With r²SCAN, we obtain for NbZn2Ga (#63) a cell volume per atom of 15.2 Å3/atom.

Calculations on Mg2Rh3Be (#65) with r²SCAN yield a cell volume per atom of 13.4 Å3/atom.

Calculations on TiO2(B) (C2/m) with r²SCAN yield a cell volume per atom of 11.9 Å3/atom. When TiO2 (P42/mnm) is measured, the volume is 10.41 Å³/atom (diffraction).

With r²SCAN+rVV10, we obtain for Zn6(BF4)2As3F (#157) a cell volume per atom of 18.3 Å3/atom.

With r²SCAN, we obtain for Th6Mn23-type Zr6Fe23 a cell volume per atom of 14.0 Å3/atom. As measured, it has a volume of 13.77 Å³/atom (diffraction).

Calculations on Zn2AlTaN4 (#6) with HSE06 yield a cell volume per atom of 10.8 Å3/atom.

With optB86b-vdW, we obtain for Rb2Ba6Pd (P-3m1) a cell volume per atom of 58.7 Å3/atom.

Calculations on Nb3Tc2Ru2Zn2 (#139) with PBEsol yield a cell volume per atom of 14.9 Å3/atom.

With HSE06, we obtain for Mg2InPN4 (#31) a cell volume per atom of 11.8 Å3/atom.

With r²SCAN, we obtain for Mg6SeS5 (C2/m) a cell volume per atom of 18.1 Å3/atom.

Calculations on Zr5TiN6 (#164) with r²SCAN yield a cell volume per atom of 11.6 Å3/atom.

Calculations on Li2Sc2CO2 (#166) with r²SCAN yield a cell volume per atom of 10.3 Å3/atom.

With HSE06+D3, we obtain for CsZnGaAs2 (#62) a cell volume per atom of 23.5 Å3/atom.

With r²SCAN, we obtain for CuAl4O8H3 (#187) a cell volume per atom of 8.2 Å3/atom.

Calculations on NbMoTcS6 (#1) with HSE06+D3 yield a cell volume per atom of 16.8 Å3/atom.

Calculations on HgCdO2 (C2/m) with r²SCAN+rVV10 yield a cell volume per atom of 15.0 Å3/atom. When it is measured, the volume is 15.04 Å³/atom (diffraction).

Calculations on Ag2Zn2Fe(PO4)3 (#9) with PBEsol yield a cell volume per atom of 11.0 Å3/atom.

With r²SCAN+U, we obtain for FeTi2TaO8 (#65) a cell volume per atom of 10.8 Å3/atom.

With r²SCAN, we obtain for SrMg2InGaN4 (#84) a cell volume per atom of 13.8 Å3/atom.

With r²SCAN+rVV10, we obtain for Te3Se3 (#8) a cell volume per atom of 34.5 Å3/atom.

Calculations on rhenium(III) iodide (#166) with r²SCAN yield a cell volume per atom of 40.0 Å3/atom. In experiments on ReI3 (P21/m), the volume is 35.92 Å³/atom (diffraction).

With r²SCAN+U+rVV10, we obtain for CaCu2O3 (#59) a cell volume per atom of 11.7 Å3/atom.

Calculations on Li4ZrGa6Al9 (#166) with r²SCAN yield a cell volume per atom of 16.2 Å3/atom.

Calculations on Ir3Sn2Sb (#63) with r²SCAN+rVV10 yield a cell volume per atom of 19.3 Å3/atom.